Computed values

crystal  space group  system  method  remark  result  measured
rock-salt CaTe  -  -  OFR2  -  formation energy -1.8 eV/atom  formation enthalpy = -1.366 eV/atom (B1, 298.15 K)
forsterite (Mg2SiO4)  -  -  vdW-DF2  -  volume 11 Å³/atom  volume = 10.37 Å³/atom (295 K, diffraction)
Cr2N (chromium nitride)  P-31m  -  r²SCAN0  -  formation energy -0.3 eV/atom  formation enthalpy = -26.5 kcal/mol (298 K)
foordite SnNb2O6  -  -  DFT (PBEsol)  -  lattice constant a 17.121 Å; lattice constant b 4.872 Å; lattice constant c 5.567 Å; cell angle β 91.50 degrees  SnNb2O6 (C2/c): a = 17.12 Å (film, 20 nm, X-ray diffraction, on the paper's own axes)
D019 Mg0.75Cd0.25  -  -  DFT (PBE)  -  formation energy -0.1 eV/atom  formation enthalpy = -22.6 kJ/mol for Mg3Cd (298 K)
c-BP  -  -  vdW-DF-cx  -  bulk modulus 165 GPa  bulk modulus = 172 GPa
sillenite Bi12GeO20  -  -  AM05  -  volume 16 Å³/atom  volume = 15.82 Å³/atom (diffraction)
LaAl  Cmcm  -  r²SCANh  -  formation energy -0.5 eV/atom  -
MgNi3C  Pm-3m  -  HSEsol  -  lattice constant a 3.745 Å  a = 3.812 Å (powder)
γ-CsPbI3  Pnma  -  HSE06+D3  -  computed least direct gap 2.30 eV  -
gray As  -  -  vdW-DF-cx  -  bulk modulus 54 GPa  bulk modulus = 63.1 GPa (298 K)
ErVO4  I41/amd  -  HSE06 hybrid DFT  4f levels left out  computed band gap 4.6 eV  -
K2SiO3  P2_1/c  -  r2SCAN meta-GGA  -  cohesive energy 5.01 eV per atom  -
chalcopyrite CuGaS2  I-42d  -  HSE06+D3  -  computed band gap 2.3 eV  band gap = 2.43 eV
intermetallic HfAg  P4/nmm  -  r²SCAN+D3  -  formation energy -0.1 eV/atom  -
intermetallic IrSn2  Fm-3m  -  HSEsol  -  volume 21 Å³/atom  volume = 21.22 Å³/atom (diffraction)
CsCl-type YRh  -  -  RPBE  -  lattice constant a 3.464 Å  a = 3.409 Å
Na2Ga2GeS6  Fdd2  at the r2SCAN geometry  evGW0  -  computed band gap 4.8 eV  band gap = 3.1 eV (orthorhombic)
Na2O2 (sodium oxide)  P-62m  -  revPBE+D3  -  lattice constant a 6.191 Å; lattice constant c 4.442 Å  a = 6.22, c = 4.47 Å (hexagonal)
CdI2-type FeI2  -  -  rev-vdW-DF2  -  spin moment of Fe 3.39 μB  ordered moment = 3.7 μB (for Fe)
ZrCl3 (zirconium chloride)  P6_3/mcm  -  BEEF-vdW  -  volume 29 Å³/atom  ZrCl3 (C2/m): volume = 40.84 Å³/atom (diffraction)
Na2ZnSn2S6 (sodium zinc tin sulfide)  Fdd2  geometry: r2SCAN-rVV10  G₀W₀@r²SCAN  -  computed least direct gap 3.41 eV  band gap = 2.71 eV (orthorhombic)
post-perovskite CaPtO3  -  -  r²SCANh  -  bulk modulus 176 GPa  -
Tl4Ta2S11 (thallium tantalum sulfide)  P-1  -  B3LYP  -  computed band gap 2.9 eV  -